Calculated properties

Task: estimate the r2SCAN result for Ag2Zn9Al [P4/mmm] (remark: elastically unstable).
Answer: crystal density 7.75 g/cm^3

Task: estimate the r2SCAN result for Na3Mg2F7 [I4/mmm].
Answer: energy separation ΔE to the next valence band 0.00 eV

Task: estimate the r²SCAN+rVV10 result for BaAgAuSb2 [P4/nmm].
Answer: cell volume per atom 26.6 Å³ per atom

In the lab, BaMn2Sb2 (I4/mmm) shows a Debye temperature of 202 K (tetragonal ThCr2Si2-type, calorimetric, heat capacity).
Task: estimate the r²SCAN+rVV10 result for BaMn2Sb2 [I4/mmm].
Answer: bulk/shear modulus ratio 1.89, longitudinal elastic wave velocity (vl) 3.50 km/s, shear sound velocity 1.95 km/s, average sound speed v_avg 2.17 km/s, T_Debye 214 K and lower limit of lattice thermal conductivity 0.45 W m-1 K-1

Task: estimate the r²SCAN+rVV10 result for monoclinic MgI2·2H2O [No. 12].
Answer: electric field gradient (EFG) Vzz at iodine nuclei 10.1 ×10²¹ V/m², I quadrupolar asymmetry parameter ηQ 0.75, magnitude of CQ(I) 168 MHz and highest ν_NQR(I) 46.4 MHz

Task: estimate the r2SCAN result for tetragonal AcFeTh2N5 [No. 140].
Answer: Bader volume averaged over Fe sites 9.2 Å^3, Bader volume averaged over Ac sites 21.5 Å^3, Bader volume averaged over Th sites 17.6 Å^3 and Bader volume averaged over N sites 13.7 Å^3

Task: estimate the r2SCAN result for cubic Pa2Ir6B [No. 225].
Answer: cell volume per atom 15.8 Å³ per atom

Task: estimate the r²SCAN+U result for Ca2MnNb2O8 [C2/c].
Answer: hole effective mass mh* normal to the (001) plane 4.0 m_0

Q: What does r2SCAN give for orthorhombic La2NiNpS5 [No. 36]?
A: The absolute local spin moment on Ni including SOC is 0.72 Bohr magnetons and the absolute local spin moment on Np including SOC is 3.30 Bohr magnetons.

Task: estimate the r2SCAN result for monoclinic Y2Pt [No. 12].
Answer: DOS at EF 0.66 per eV per atom

Task: estimate the r²SCAN+rVV10 shifted to the HSE06 gap result for orthorhombic AgAu2PS4 [No. 23].
Answer: real part of the refractive index for E ∥ a at 589 nm 2.88, n (E ∥ b, λ = 589 nm) 2.97 and refractive index along the c axis at 589 nm 2.67

Q: What does r2SCAN give for tetragonal UAu2Al2 [No. 129]?
A: The ωp is 3.03 eV, the Fermi-surface rms average of vF is 3.33 ×10⁵ m/s, the ρ0λ product is 19.1 ×10⁻¹⁶ Ω m², the minimum unscreened plasma frequency is 2.80 eV, the maximum Drude plasma frequency is 3.13 eV and the figure of merit ρλ along the optimal transport axis is 18.0 ×10⁻¹⁶ Ω m².

Task: estimate the r²SCAN + SOC result for trigonal Tl3Mg2SnCl9 [No. 164].
Answer: Eg (r2SCAN+SOC) 2.98 eV

Q: What does r2SCAN give for Ti5ZnIn4 [P4/mmm]?
A: The mean atoms-in-molecules (AIM) charge on Ti is 0.90 e, the mean atoms-in-molecules (AIM) charge on Zn is -1.12 e and the mean atoms-in-molecules (AIM) charge on In is -0.85 e.

Q: What does r²SCAN+rVV10 shifted to the HSE06 gap give for triclinic C16H22O14P4Pr2 [No. 2]?
A: The n(589 nm) at 47° from the b axis is 1.63, the refractive index for 589 nm light polarised at an angle of 25° to the a-axis is 1.78 and the n at 589 nm along the indicatrix axis 39° from the crystallographic c axis is 1.86.

Task: estimate the r²SCAN+rVV10 result for monoclinic TiNbTe4 [No. 10].
Answer: Ti 3d electron count per atom (filled states) 2.9, DOS-weighted average of E − EF over occupied Ti 3d states -2.31 eV, Nb 4d electron count per atom (filled states) 4.3, DOS-weighted average of E − EF over occupied Nb 4d states -2.75 eV, Te 5s electron count per atom (filled states) 1.8 and DOS-weighted average of E − EF over occupied Te 5s states -11.41 eV

Q: What does r2SCAN give for monoclinic Ti2CuGa3 [No. 8]?
A: The cell volume per atom is 14.9 Å³ per atom.

Task: estimate the r²SCAN + SOC result for rhombohedral Ba2AcSbO6 [No. 148].
Answer: SOC-induced valence-band spin splitting 0.00 meV, valence-band spin-splitting strength αv 0.00 eV Å, conduction-band spin splitting Δc 0.00 meV and conduction band spin splitting parameter αc 0.00 eV Å

Q: What does r2SCAN give for monoclinic Sc2Pt2Ga3Al [No. 8]?
A: The mean atoms-in-molecules (AIM) charge on Sc is 1.61 e, the mean atoms-in-molecules (AIM) charge on Pt is -2.29 e, the mean atoms-in-molecules (AIM) charge on Ga is -0.08 e and the mean atoms-in-molecules (AIM) charge on Al is 1.59 e.

Task: estimate the r2SCAN result for W2N [P63/mmc].
Answer: DOS(EF) (with SOC) 0.49 per eV per atom and cohesion energy calculated with SO coupling 6.90 eV atom⁻¹

Q: What does r²SCAN+rVV10 give for trigonal ordered Cs1.5Rb1.5Bi [No. 156]?
A: The effective mass of holes in the a–b plane is 1.7 m_0 and the effective mass of holes in the c direction is 2.6 m_0.

Task: estimate the r2SCAN result for Y20Si12C [P2/m].
Answer: electric field gradient (EFG) Vzz at carbon nuclei -0.07 ×10²¹ V/m² and C quadrupolar asymmetry parameter ηQ 0.06

Task: estimate the r2SCAN result for hexagonal ScFe3Ge2 [No. 191].
Answer: mean atoms-in-molecules (AIM) charge on Sc 1.60 e, mean atoms-in-molecules (AIM) charge on Fe -0.08 e and mean atoms-in-molecules (AIM) charge on Ge -0.68 e

Q: What does r2SCAN give for orthorhombic Th5Os2Au2 [No. 64]?
A: The DOS at EF is 0.81 per eV per atom.